{"formula": "CuInTe2", "sg": "No. 12", "xc": "PET-OMAD-S (machine-learned potential)", "volume [Å³ per atom]": 23.9, "experiment": "CuInTe2 (I-42d): volume = 29.33 Å³/atom (diffraction)"}
{"formula": "Ta5MoC6", "sg": "No. 12", "case": "at 20 GPa", "xc": "LDA", "volume [Å³ per atom]": 10.1}
{"formula": "ordered PbSe0.5Te0.5", "sg": "No. 11", "xc": "rev-vdW-DF2", "volume [Å³ per atom]": 31.9}
{"formula": "ordered Ti3Ga0.5Al0.5C", "sg": "No. 123", "xc": "GGA-PBEsol", "volume [Å³ per atom]": 14.1}